Computed values

C54 RuAl2 was studied in HSE12s, where its calculated E_gap equals 0.51 eV. In the lab, it shows a band gap of 0.3 eV (polycrystal, 95% dense, Arrhenius fit of resistivity above 500 K). the (001) tetragonal Ti2VCN2 surface in I4/mmm (slab thickness = 12.7 Å) was studied in DFT-PBEsol, where its density of electronic states g(E) within roughly 0.2 eV on either side of the Fermi level equals 0.437 states/eV per atom. Within DFT-r2SCAN, the (100) orthorhombic Ti3AuAl2 surface in Cmmm (slab thickness = 7.8 Å) is found to have a calculated E_gap of 0.00 eV. hexagonal Pt2Ni12Ge7 in P-6 was studied in DFT-r2SCAN, where its lattice parameter a equals 10.06 Å and its length of lattice vector c equals 2.930 Å. Within SCAN+rVV10, tetragonal lithium chloride in P42/mnm (remark: doubtful: it includes the strain energy of another functional's geometry) is found to have an enthalpy of formation of -2.11 eV atom⁻¹. In experiments on LiCl (cubic, Fm-3m), the formation enthalpy is -408.4 kJ/mol (298 K). Within DFT-PBEsol, a neutral Sn vacancy (8-fold site) in NbSn5 in Pmma (24-atom cell, Sn-rich) is found to have an E_form of 1.31 eV. the (100) monoclinic La2Ni2Ga surface in C2/c (slab thickness = 13.6 Å) was studied in DFT-r2SCAN, where its density of electronic states g(E) within roughly 0.2 eV on either side of the Fermi level equals 0.640 states/eV per atom. Within DFT-PBEsol, a substitutional chlorine impurity at the oxygen site (4-fold site) in orthorhombic CaCu2O3 in Pmmn (1-in-24 replacement) is found to have a substitutional energy of 2.00 eV. the (010) monoclinic Cs2PbZn2S4 surface in C2/m (slab thickness = 4.0 Å) was studied in PBEsol+D3(BJ), where its calculated Eg^dir equals 2.054 eV. Within DFT-HSE06, a (010) thin film of CrRh2 (~14 Å slab cut parallel to {10-10} of the hexagonal parent structure, with Ir occupying the outermost Rh sites) is found to have a calculated E_gap of 0.00 eV. Within DFT-PBEsol, LaNdAl2O2Se4 in Cm is found to have a V/N of 18.3 Å³/atom. A substitutional strontium impurity at the barium site in tetragonal Ba3Mg4Zn4 in I-42m (1-in-9 replacement) was studied in DFT-r2SCAN, where its density of electronic states g(E) within roughly 0.4 eV on either side of the Fermi level equals 0.764 states/eV per atom.